How well do first-principles methods describe C18H19Cl2FeN6O3S2 (Cc)?

### Volume
| source | value | notes |
|---|---|---|
| rVV10 | 10.88 Å³/atom | calculated |
| experiment | 11.01 Å³/atom | 110 K, diffraction |
| experiment | 11.28 Å³/atom | 293 K, diffraction |